DFT results

DFT (PBEsol) gives ordered Sn0.25Si0.25Ge0.5 [No. 156] a mean atomic volume of 24.8 Å^3/atom.
r2SCAN+D4 predicts that α-lithium aluminate [No. 166] (biaxially strained by +2% in the (0001) plane) has a theoretical E_gap of 6.99 eV.
DFT (r2SCAN) predicts that HgFeV3O10 [C2/m] has a magnetic moment of 0.27 μB/atom.
DFT (PBEsol) gives ordered In0.75Ga0.25 [No. 65] a density of states within about 0.2 eV of the Fermi energy of 0.390 states/eV per atom.
HSE06@PBE predicts that YGa3O6 [R3] has a theoretical lowest direct band-gap energy E_dir of 4.338 eV.
GFN1-xTB (tight binding) predicts that ordered Ge0.75Si0.25 [No. 187] (ε_[0001] = -3%, uniaxial) has a mean atomic volume of 23.3 Å^3/atom.
PET-OMat-S+D3(BJ) (machine-learned potential) gives ordered In0.75Ga0.25P0.75As0.25 [No. 25] (biaxially strained by -1.2% in the (001) plane) an energy relative to the unstrained structure of 1.983 meV atom⁻¹ and a mean biaxial stress (tension positive) of -1.084 GPa.
hybrid DFT (HSE06) gives a sheet of PtSe2 (+1.2% biaxial strain in its plane) an electron affinity (EA) of 4.34 eV.
PBE0@PBE gives a 2D slab of ordered W0.5Mo0.5S2 (under an in-plane biaxial strain of +0.5%) a valence band maximum below the vacuum level of 6.39 eV.
DFT (PBE) predicts that TiPd2Cd intermetallic [No. 123] has a density of states within about 0.2 eV of the Fermi energy of 0.817 states/eV per atom and an average vF of 3.223 10⁵ m/s.
PET-OMat-S (machine-learned potential) predicts that CoPtNi6 intermetallic [No. 25] has a lowest optical phonon frequency at Γ (imaginary shown as negative) of 119.8 cm^-1.
SevenNet-0+D3(BJ) (machine-learned potential) predicts that rhombohedral barium titanate has a relative energy E_rel (reference: P63/mmc structure) of -9.89 meV atom⁻¹.
DFT (PBE) predicts that dysprosium titanium silicide (DyTiSi) [No. 129] has a magnetic moment of 1.56 μB/atom.
DFT (PBEsol) predicts that zirconium titanium niobium silicide (ZrTi2NbSi8) [No. 38] has a mean atomic volume of 14.7 Å^3/atom.
DFT (PBEsol) predicts that ordered InSb0.25As0.75 [No. 215] (remark: doubtful) has a lowest optical phonon frequency at Γ (imaginary shown as negative) of 42.54 cm^-1.
DFT (PBEsol) predicts that zeta phase FeZn13 (biaxially strained by +1% in the (001) plane) (remark: doubtful) has an energy relative to the unstrained structure of 1.404 meV atom⁻¹.
TPSS predicts that ordered Sn0.4375Ge0.125Si0.4375 [No. 156] has a density of states within about 0.4 eV of the Fermi energy of 0.162 states/eV per atom.
PBE0@PBE gives LiHNb2O6 [No. 146] (under 3 GPa pressure) a theoretical lowest direct band-gap energy E_dir of 5.796 eV.
DFT (PBE) predicts that RuCoPtNi [Pmmm] (on the lattice of FeCoPtNi) has a density of states within about 0.2 eV of the Fermi energy of 1.520 states/eV per atom, a spin polarization ratio near the Fermi energy of -10.65 % and a maximum atom-resolved spin moment of 1.264 Bohr magnetons.
PW91 predicts that TaZn2 intermetallic [No. 65] (ε_[001] = +0.8%, uniaxial) has a density of states within about 0.2 eV of the Fermi energy of 0.286 states/eV per atom.
DFT (PBEsol) gives calcium lead hafnium oxide (CaPbHf2O6) [No. 123] (remark: doubtful) a harmonic average of the effective mass of holes over crystal directions of 1.814 m_e.
DFT (PBEsol) predicts that Co4Mn3Al intermetallic [No. 229] has a mean atomic volume of 11.1 Å^3/atom.
HSE06@PBE gives Ruddlesden-Popper strontium orthostannate [No. 139] (biaxially strained by -1.6% in the (110) plane) a theoretical lowest direct band-gap energy E_dir of 5.059 eV. In experiments on unstrained Sr2SnO4 (Cmce), the optical gap is 4.6 eV (roughly, at an unstated temperature, by optical absorption).
rigid-ion Morse (force field) predicts that ordered Ba0.5Sr0.5ZrO3 [No. 65] has a relative energy E_rel (reference: I-42m structure) of -0.47 meV atom⁻¹.
PBE+U gives KFeZr2F11 [C2/m] a mean atomic volume of 16.1 Å^3/atom.
rev-vdW-DF2 gives 1T-tantalum diselenide (biaxially strained by -0.75% in the (0001) plane) a lowest optical phonon frequency at Γ (imaginary shown as negative) of 150.8 cm^-1.
DFT-LDA predicts that antiperovskite Ca3SnO (ε_[001] = +1.5%, uniaxial) has a mean atomic volume of 21.4 Å^3/atom. In experiments on unstrained Ca3SnO (Pm-3m), the volume is 22.59 Å³/atom (diffraction).
DFT-LDA predicts that ZnSiN2 (zinc silicon nitride) [No. 187] has a density of states within about 0.2 eV of the Fermi energy of 0.272 states/eV per atom and an average vF of 5.080 10⁵ m/s.
DFT (r2SCAN) predicts that lead titanium tin oxide (PbTi2SnO6) [No. 155] has a harmonic average of the effective mass of holes over crystal directions of 0.512 m_e.
rev-vdW-DF2 gives ScGe2SbTe5 [No. 156] a harmonic average of the effective mass of holes over crystal directions of 0.125 m_e.
rVV10 gives ordered PbS0.5Se0.5 [No. 59] (under 1.5 GPa pressure) a theoretical E_gap of 0.28 eV. Experimentally, PbS0.5Se0.5 (alloy, Fm-3m) at ambient pressure has a band gap of 0.33 eV (300 K).
DFT (PBEsol) predicts that ordered Hf0.5Zr0.5O2 [No. 115] (ε_[110] = +2%, uniaxial) has an average electron effective mass of 0.82 m_e.